Crystal  Space group  Case  Method  Remark  Volume per atom [Å³ per atom]  measured
La2Co2Al  Immm  -  r2SCAN  -  20.6  -
Ag2AlBSe4  I-4  -  PBEsol  -  21.3  -
ordered WS1.5Se0.5  P3m1  -  rev-vdW-DF2  -  18.6  -
BS (boron monosulfide)  R3m  -  SCAN+rVV10  -  13.7  -
L12 NbRu3  -  -0.8% (111) biaxial strain  rMS-RPBEl  -  14.3  -
ZrVP  P-62m  -  MACE-MPA-0 (machine-learned potential)  -  15.3  ZrVP (Pnma): volume = 15.39 Å³/atom (diffraction)
famatinite-type In0.75Ga0.25As  I-42m  -  r2SCAN  -  27.0  -
SrMg5P4  P-3m1  -  HSE06  -  21.2  -
B2 TiRh  -  -  MACE-MPA-0 (machine-learned potential)  -  15.0  TiRh (P4/mmm): volume = 14.60 Å³/atom (diffraction)
CaMgAu2  P4/mmm  -  HISS  -  21.1  -
Sr3Ag2Mg2P4  P-3m1  -  HSE06  -  23.4  -
MgZn4S4Se  R3m  -  rev-vdW-DF2+U  -  20.6  -
Ag2HgSnS3Se  Cm  under uniaxial strain of +2% in the [010] direction  HSE06  -  25.9  -
cubic perovskite strontium metasilicate  -  -  AFQMC  -  9.8  SrSiO3 (C2/c): volume = 14.92 Å³/atom (293 K, diffraction)
CaZn2Ga2  Fmmm  -  HSE12  -  19.3  -
SnPbGe3Si3  Pm  -  LDA  -  23.8  -
AgNb2B6  P6/mmm  -  PET-OMAD-S (machine-learned potential)  -  9.4  -
YMoO3  Pnma  under uniaxial strain of +1.2% in the [001] direction  r2SCAN  not the ground state  12.3  -
Ta4Nb3  P6/mmm  -  r2SCAN-L  -  18.6  -
NiAgO2  P2/m  -  r2SCAN  -  11.5  NiAgO2 (R-3m): volume = 11.45 Å³/atom (diffraction)
SrAg3Al2  P6/mmm  -  r2SCAN+SOC  -  20.6  -
h-TiAl2  -  -1% (100) biaxial strain  EAM (force field)  -  16.4  unstrained TiAl2 (Cmmm): volume = 16.09 Å³/atom (diffraction)
AgZnIn  F-43m  -  LDA  -  19.7  -
Pb4MgS5  R-3m  at 0.5 GPa  PET-MAD-S 1.6 (machine-learned potential)  -  24.7  -
CoB (cobalt monoboride)  Pnma  -  PBEsol  -  7.5  volume = 7.86 Å³/atom (diffraction)
Zr8FeNiCo2  P422  -  PET-OMat-S (machine-learned potential)  -  18.6  -
CaMg4Ge3  P4/mmm  -  r2SCAN  -  21.8  -
ordered BaMg1.5Zn0.5  R-3m  -  mBEEF  -  31.9  -
FrKF2  R-3m  -  PBEsol  -  23.3  -
AlGa2NAs2  Imm2  -  PBEsol  -  18.0  -
Mg2TiO4 (magnesium orthotitanate)  P-3m1  -  r2SCAN  -  11.3  -
Hf3AgGa2  P4/mmm  -  HSE06  -  18.7  -